DFT results

1. rubidium manganese oxide (Rb2MnO3) [C2/c, No. 15]: r2SCAN+U formation enthalpy -1.76 eV per atom
2. sodium tungsten technetium oxide (Na2WTcO6) [P2_1/c, No. 14]: r2SCAN+U formation enthalpy -2.12 eV per atom
3. La3SnN [Pm-3m]: r2SCAN formation enthalpy -1.15 eV per atom
4. TiNBr [Pmmn]: PBE formation enthalpy -1.39 eV per atom
5. thallium calcium iodide (TlCaI3) [R-3, No. 148]: HSEsol formation enthalpy -1.33 eV per atom
6. Cr2PoO6 [C2/c]: r2SCAN+rVV10 formation enthalpy -1.80 eV per atom
7. Ta-Ni-Ru compound Ta2NiRu [Fm-3m, No. 225]: r2SCAN formation enthalpy -0.17 eV per atom
8. niobium carbide (Nb4C3) [R-3m, No. 166]: PBE formation enthalpy -0.56 eV per atom
9. Mn-V-Al compound Mn2VAl [Fm-3m, No. 225]: r2SCAN formation enthalpy -0.36 eV per atom
10. Ti6CuZn2 [I4/mmm]: PBEsol formation enthalpy -0.14 eV per atom
11. Na-Ti-Pt compound Na3TiPt4 [I-43m, No. 217]: r2SCAN formation enthalpy -0.19 eV per atom
12. CsCl-type ClTl: HSE06+D3 formation enthalpy -1.09 eV per atom; vs lab value: formation enthalpy -204.1 kJ/mol, or -1.058 eV/atom (298 K)
13. yttrium nickel silicide (YNiSi2) [Cmcm, No. 63]: r2SCAN formation enthalpy -0.69 eV per atom
14. BaF6Ge [R-3m, No. 166]: PBE formation enthalpy -3.07 eV per atom
15. actinium copper nickel oxide (Ac2CuNiO5) [Cmmm, No. 65]: r2SCAN formation enthalpy -2.45 eV per atom
16. tetragonal H2Mg: PBE formation enthalpy -0.18 eV per atom; vs lab value: formation enthalpy -75 kJ/mol (rutile-type, from dissociation enthalpy, standard pressure)
17. Ag2Ba2FeO2Se2 [I4/mmm, No. 139]: r2SCAN formation enthalpy -1.56 eV per atom
18. titanium copper phosphide (Ti5CuP3) [Amm2, No. 38]: PBEsol formation enthalpy -1.08 eV per atom
19. rubidium copper vanadium sulfide (Rb2CuVS4) [Fddd, No. 70]: PBE formation enthalpy -1.04 eV per atom
20. rubidium osmium tantalum oxide (Rb2OsTaO6) [Imma, No. 74]: r2SCAN+rVV10 formation enthalpy -2.14 eV per atom
21. PrFeO3 [Pnma]: HSE06 formation enthalpy -2.67 eV per atom; vs lab value: formation enthalpy -1365 kJ/mol (compiled experimental thermochemistry)
22. Ti-Fe-Rh compound TiFeRh2 [Fm-3m, No. 225]: PBE formation enthalpy -0.43 eV per atom
23. Pd-Ga compound PdGa2 [Fm-3m, No. 225]: r2SCAN formation enthalpy -0.44 eV per atom
24. scandium fluoride (ScF3) [P-3m1, No. 164]: r2SCAN formation enthalpy -4.16 eV per atom; vs lab value: ScF3 (Pm-3m): formation enthalpy -1629.2 kJ/mol (298 K)